Simulation summary

Calculations on SrIn$_{2}$As$_{2}$ (P6$_{3}$/mmc, no. 194) with r²SCAN yield a calculated band gap of 0.00 eV.
With GGA-PBE, we obtain for rock salt manganous oxide an energy of formation of -1.25 eV per atom. Experimentally, MnO (Fm-3m) has a formation enthalpy of -385.2 kJ/mol (powder, tabulated thermochemical value).
With HSE, we obtain for TiOBr (Pmmn) a calculated least direct gap of 2.32 eV. When it is measured, the band gap is 1.65 eV (bulk).
With AM05, we obtain for L12 ZrRh$_{3}$ a lattice constant a of 3.899 Å. As measured, it has a = 3.887 Å (Cu3Au-type, rhodium-rich limit of homogeneity range).
Calculations on CaTaO$_{2}$N (calcium tantalum oxynitride) (Pmc2$_{1}$, no. 26) with SCAN yield a lattice constant a of 7.759 Å, a lattice constant b of 5.547 Å and a lattice constant c of 5.663 Å.
With DFT-LDA, we obtain for fluorite-type terbium(IV) oxide (4f in valence) a spin moment of Tb of 6.21 μB. Experimentally, TbO2 (Fm-3m) has an ordered moment of 6.25 μB (for Tb).
Calculations on C15 ScIr$_{2}$ (Fd$\bar{3}$m, no. 227) with revTPSS yield a lattice constant a of 7.330 Å. When it is measured, a = 7.348 Å (diffraction).
With PBE0, we obtain for epsilon-iron monosilicide a calculated band gap of 0.98 eV. Measurements on it find a band gap of 0.06 eV (B20 cubic chiral, single crystal, electrical resistivity).
Calculations on fluorite calcium difluoride with HSE06+D3 yield a volume of 13.2 Å³ per atom. Experiment gives it a volume of 13.50 Å³/atom (100 K, diffraction).
Calculations on BaMn$_{2}$As$_{2}$ (barium manganese arsenide) (I4/mmm, no. 139) (at the r2SCAN geometry) with TASK yield a calculated band gap of 1.07 eV. Measurements on BaMn2As2 (I4/mmm) find a band gap of 0.86 eV (single crystal, infrared transmission).
Calculations on beta-FeB (Pnma) with BEEF-vdW yield an energy of formation of -0.32 eV per atom. As measured, FeB (Pnma) has a formation enthalpy of -71.13 kJ/mol (298 K).
With an optimally tuned hybrid with spin-orbit coupling, we obtain for Bi12GeO20 (I23) (on the r2SCAN structure) a calculated band gap of 3.54 eV. In the lab, it shows a band gap of 3.25 eV (optical).
Calculations on cubic BAs (F-43m) with r2SCAN0 (remark: of the electrons alone, at long wavelengths) yield a refractive index of 2.94 and a birefringence of 0.000. As measured, it has a refractive index of 3.29 (zincblende, 298 K).
Calculations on SrTa$_{2}$O$_{6}$ (strontium metatantalate) (Pnma, no. 62) with DFT-LDA yield a lattice constant a of 10.945 Å, a lattice constant b of 7.552 Å and a lattice constant c of 5.520 Å. As measured, SrTa2O6 (Pnma) has a = 11.013, b = 7.632, c = 5.621 Å (diffraction, on the paper's own axes).
With GGA-PBE, we obtain for Na$_{2}$MoO$_{4}$ (disodium molybdate) (Fd$\bar{3}$m, no. 227) a volume of 14.0 Å³ per atom. As measured, it has a volume of 13.50 Å³/atom (298 K, diffraction).
With evGW0, we obtain for AgCd2GaS4 (Pmn21) (on the r2SCAN structure) a calculated band gap of 2.58 eV. As measured, it has an optical gap of 2.15 eV (orthorhombic, 300 K).
With r²SCAN, we obtain for Ir3Ge7-type trimolybdenum heptaantimonide a volume of 22.3 Å³ per atom.
With G₀W₀@r2SCAN, we obtain for Ba$_{6}$BiB$_{3}$S$_{12}$ (P2$_{1}$/c, no. 14) (based on the r²SCAN-rVV10 crystal structure) a calculated least direct gap of 4.01 eV.
Calculations on MgO (magnesium monoxide) with PBE0 yield a highest phonon at Γ with LO-TO splitting of 723 cm⁻¹ and a LO phonon at Γ of 723 cm⁻¹. Measurements on it find a zone-centre LO phonon of 728 cm⁻¹.
With GGA-PBE, we obtain for inverse spinel NiFe2O4 (Imma) a lattice constant a of 5.894 Å, a lattice constant b of 5.929 Å and a lattice constant c of 8.292 Å.
Calculations on C16 Zr$_{2}$Ni (I4/mcm, no. 140) with vdW-DF2 yield an elastic constant C33 of 138 GPa, an elastic constant C44 of 18.6 GPa and an elastic constant C66 of 5.5 GPa. Measurements on it find a C33 of 144.8 GPa (single crystal, 293 K), a C44 of 24 GPa (CuAl2 (C16) type) and a C66 of 9.66 GPa (single crystal, 293 K).
Calculations on A15 Ti$_{3}$Ir with r2SCAN, corrected for spin-orbit coupling yield an energy of formation of -0.62 eV per atom.
With BEEF-vdW, we obtain for K$_{2}$EuSiSe$_{5}$ (P2$_{1}$/c, no. 14) a net moment of 0.78 μB per atom.
With GGA-PBE, we obtain for schafarzikite (FeSb$_{2}$O$_{4}$) (remark: the highest polar mode's) a TO phonon at Γ of 651 cm⁻¹.